Computed values

According to r2SCAN+rVV10, In3S4 (#227) has a volume of 23.8 Å^3/atom. In the lab, it shows a volume of 22.02 Å³/atom (diffraction).